TeZn (space group P6₄22), +1.2% biaxial strain in the (11-20) plane
functional: HSE06 hybrid DFT
volume: 27 Å³/atom
experiment: unstrained TeZn (F-43m): volume 28.08 Å³/atom (diffraction)

HfSeTe (space group P3m1), at 1.5 GPa
functional: r2SCAN+D3(BJ)-ATM+SOC
volume: 27 Å³/atom